[optB88-vdW] TiTaNiAu (P4mm, tetragonal): volume = 15.7 Å3/atom
[BLYP] PdGe (P4/nmm, tetragonal): volume = 17.6 Å3/atom [lab value: PdGe (Pnma): volume 15.75 Å³/atom (diffraction)]
[PBEsol] Ru3AgNi2 (P3m1, trigonal): crystal density = 11.20 g/cc, mean nearest-neighbor separation = 2.537 angstrom, a-axis length = 2.671 angstrom, lattice parameter c = 12.68 angstrom, avg. NN distance at the Ag site (12 neighbors) = 2.726 angstrom
[r2SCAN+rVV10] Ti10CdIn (C2/m, monoclinic), [100] axis strained uniaxially by -3%: N(E) within ~0.4 eV of E_F = 1.232 states/eV per atom
[HSE06] MgCuInSn (P3m1, trigonal) (remark: without LO-TO splitting): highest Γ-point phonon frequency = 215 cm⁻¹
[LDA] ZrSSe (Pmn2_1, orthorhombic), constrained to the TiSSe lattice: N(E) within ~0.4 eV of E_F = 0.198 states/eV per atom
[r2SCAN+D3(BJ)] Mg2OS (Pmmn, orthorhombic), under biaxial strain of +0.8% in the (001) plane: E_strained − E_unstrained = 1.131 meV atom⁻¹, mean in-plane normal stress in the tension-positive convention = 1.778 GPa
[HSE06] Lu2N (R-3m, rhombohedral), constrained to the Sc2N lattice (remark: without LO-TO splitting): highest Γ-point phonon frequency = 508 cm⁻¹
[r2SCAN] PdAg (P-6m2, hexagonal): crystal density = 11.10 g/cc, mean nearest-neighbor separation = 2.819 angstrom, a-axis length = 2.819 angstrom, lattice parameter c = 4.660 angstrom, avg. NN distance at the Pd site (12 neighbors) = 2.830 angstrom
[r2SCAN] MoPAs (C2/m, monoclinic): lowest q = 0 optical phonon frequency ν_opt (minus sign if imaginary) = 147.8 cm⁻¹
[r2SCAN] ordered MgS0.8Te0.2 (I-4m2, tetragonal), under biaxial strain of -1% in the (001) plane: ε_zz (z normal to the (001) plane) = 1.481 %
[PET-OMAD-S+D3(BJ) (machine-learned potential)] KLi2Bi (Pmmn, orthorhombic) (remark: without LO-TO splitting): highest Γ-point phonon frequency = 391 cm⁻¹
[r2SCAN] TiTa2AlC2 (P6_3/mmc, hexagonal): phonon contribution to the basal-plane electrical resistivity at 300 K = 15.51 μΩ cm, c-axis electron-phonon resistivity at 300 K = 51.58 μΩ cm, e-ph coupling constant = 0.285, electronic mean free path at T = 300 K = 9.855 nm
[N12] Si2CGe (P6_3mc, hexagonal): lowest q = 0 optical phonon frequency ν_opt (minus sign if imaginary) = 65.40 cm⁻¹
[r2SCAN] rutile VO2, at 5 GPa: volume = 9.5 Å3/atom [lab value: VO2 (P42/mnm) at ambient pressure: volume 9.77 Å³/atom (diffraction)]
[HSE06] NbPt (Pmma, orthorhombic): lowest q = 0 optical phonon frequency ν_opt (minus sign if imaginary) = 80.60 cm⁻¹
[PBEsol] 4H-ZnS, [11-20] axis strained uniaxially by +2.4%: volume = 19.4 Å3/atom [lab value: unstrained ZnS (4-layer polytype, P63mc): volume 19.81 Å³/atom (diffraction)]
[LDA] GaAl2PAs2 (P3m1, trigonal): volume = 21.6 Å3/atom
[HSE06] NaLiLaScTe4 (P2/m, monoclinic): calculated band gap = 1.60 eV
[PBEsol] TiSi3C4 (Pmm2, orthorhombic), under biaxial strain of +1% in the (001) plane: E_strained − E_unstrained = 2.192 meV atom⁻¹, mean in-plane normal stress in the tension-positive convention = 3.167 GPa
[r2SCAN] CuAu2AsSe4 (I-42m, tetragonal): crystal density = 7.287 g/cc, mean nearest-neighbor separation = 2.455 angstrom, a-axis length = 5.658 angstrom, lattice parameter c = 12.08 angstrom, average nearest-neighbor distance around Cu (CN = 4) = 2.403 angstrom, average nearest-neighbor distance around Au (CN = 4) = 2.570 angstrom
[GAM] Ni2CuAl3 (Cmmm) (remark: without LO-TO splitting): highest Γ-point phonon frequency = 348 cm⁻¹
[PBEsol] BeHgMg2S4 (R3m, rhombohedral) (remark: without LO-TO splitting): highest Γ-point phonon frequency = 592 cm⁻¹
[r2SCAN] ordered ZnTe0.875S0.125 (P3m1, trigonal): orientation-averaged phonon thermal conductivity at 300 K = 9.046 W/mK, lattice thermal conductivity perpendicular to the c axis at 300 K = 8.968 W/mK, c-axis component of the lattice thermal conductivity tensor at 300 K = 9.203 W/mK, κ_l,avg (300 K, no isotope scattering) = 9.331 W/mK
[PBEsol] LiNa2BiBr6 (R3, rhombohedral): ΔE_f = -1.36 eV per atom
[PBEsol] Ti2ZrNi (P4/mmm, tetragonal): lowest q = 0 optical phonon frequency ν_opt (minus sign if imaginary) = 131.3 cm⁻¹
[r2SCAN+SOC] LaAlTe2 (Pm, monoclinic): electron effective mass = 0.43 m_e
[PBEsol] TiRuNiAl (F-43m): lowest q = 0 optical phonon frequency ν_opt (minus sign if imaginary) = 196.7 cm⁻¹, e-ph coupling constant = 0.294, electronic mean free path at T = 300 K = 5.146 nm
[PBEsol] Pd3Pt3Ag2 (C2/m, monoclinic) (remark: doubtful): formation energy referenced to the Cmmm phases of Pd3Ag and Pt3Ag = -8.138 meV atom⁻¹
[PET-OMat-S (machine-learned potential)] Mg2PbSiP4 (I-4, tetragonal): ΔE_f = -0.28 eV per atom
[r2SCAN] Ca2Au4ZnGaIn2 (C222), on the lattice of Ba2Au4ZnGaIn2 (remark: without LO-TO splitting): highest Γ-point phonon frequency = 147 cm⁻¹
[LDA] MgAgSeSO6 (Cm) (remark: doubtful: it includes the strain energy of another functional's geometry): formation energy referenced to the C2/m phases of MgAgSe2O6 and MgAgS2O6 = 34.59 meV atom⁻¹